DFT-PBE gives Ta$_{2}$YLaO$_{8}$ in C2 a heat of formation of -3.23 eV/atom. MACE-MPA-0 (machine-learned potential) predicts that Sn$_{4}$In$_{2}$CuAg$_{9}$ in Cm has a lowest zone-center optical phonon frequency (negative if imaginary) of 31.36 1/cm. DFT-PBE predicts that GeSi$_{7}$ in Pm has a density of 2.688 g/cm³, a mean nearest-neighbour distance of 2.372 angstrom, a cell parameter a of 7.777 angstrom, a b of 3.889 angstrom, a unit-cell parameter c of 11.66 angstrom and a lattice parameter β (conventional cell) of 109.5 degrees. DFT-PBEsol predicts that Ca4Bi2O in I4/mmm (+3% uniaxial strain along [001], other dimensions held) has a mean nearest-neighbour distance of 2.740 angstrom, a shortest Bi–neighbor distance in the first coordination shell of 3.306 angstrom and a distance from bismuth to the furthest atom in its first coordination sphere of 3.346 angstrom. TPSS predicts that Si2SnGeO8 in Cmm2 (remark: doubtful: it includes the strain energy of another functional's geometry) has a heat of formation of -2.17 eV/atom. DFT (LDA) gives NiPdPt$_{2}$Si$_{4}$ in Pm (-1% equibiaxial strain in (010)) a density of electronic states g(E) within roughly 0.2 eV on either side of the Fermi level of 0.253 states/eV per atom, an energy relative to the unstrained structure of 2.163 meV per atom and a mean in-plane stress (negative in compression) of -2.645 GPa. DFT-r2SCAN predicts that Ni3Pd in Fm-3m (at 2 GPa) has a density of electronic states g(E) within roughly 0.2 eV on either side of the Fermi level of 1.014 states/eV per atom, a ⟨v$_{F}$⟩ of 3.515 10⁵ m/s, an electron spin polarization in an energy window around E$_{F}$ of -74.35 % and a largest on-site spin moment of 0.786 μ_B. LAK gives Al$_{2}$YLuO$_{6}$ in P4/mmm (under 6 GPa pressure) a CBM effective mass of 0.47 m_e. PBE+D3 gives Hg in P6/mmm (under uniaxial strain of +1.6% in the [0001] direction) an atomic volume of 28.8 Å³/atom. In the lab, unstrained Hg (P21/c) shows a volume of 45.13 Å³/atom (diffraction). DFT-r2SCAN gives Ti$_{3}$HfSi$_{4}$ in P2$_{1}$/m (uniaxial ε_[100] = -2.25%, ε$_{⊥}$ = 0) a density of electronic states g(E) within roughly 0.4 eV on either side of the Fermi level of 0.341 states/eV per atom, an energy relative to the unstrained structure of 8.468 meV per atom and a σ (uniaxial, tension positive) of -7.805 GPa. DFT-PBE predicts that α-quartz SiO$_{2}$ (-1% equibiaxial strain in (0001)) has a calculated band gap of 5.81 eV. Experiment gives unstrained SiO2 (quartz, P3121) a band gap of 9.0 eV (approximate). SevenNet-0 (machine-learned potential) gives Sn$_{2}$In$_{2}$Ag$_{2}$Au$_{3}$ in Imm2 (-1.5% equibiaxial strain in (100)) an energy relative to the unstrained structure of 1.079 meV per atom and a mean in-plane stress (negative in compression) of -0.507 GPa. PET-OMat-S (machine-learned potential) gives MoSi2-type Al$_{2}$Fe a lowest zone-center optical phonon frequency (negative if imaginary) of 254.1 1/cm. MACE-MPA-0 (machine-learned potential) gives half-Heusler PdScSb in F$\bar{4}$3m a longitudinal sound velocity v$_{l}$ (polycrystalline) of 4.512 km/s, a speed of sound (shear waves, polycrystal) of 2.239 km/s and a Θ$_{D}$ (elastic) of 268.9 K. rev-vdW-DF2 gives GaAg$_{6}$Sb in P$\bar{6}$m2 a density of electronic states g(E) within roughly 0.2 eV on either side of the Fermi level of 0.274 states/eV per atom. DFT-PBE predicts that a sheet of Ti$_{2}$Se$_{3}$S (remark: doubtful: it includes the strain energy of another functional's geometry) has a heat of formation of -1.16 eV/atom.